BaYMn2O5 (P4/nmm): calculated and measured properties

Lattice constant a
- calculated, PBE+U: 5.609 Å
- experiment: 5.547 Å (diffraction)
- experiment: 5.55 Å (powder, X-ray diffraction)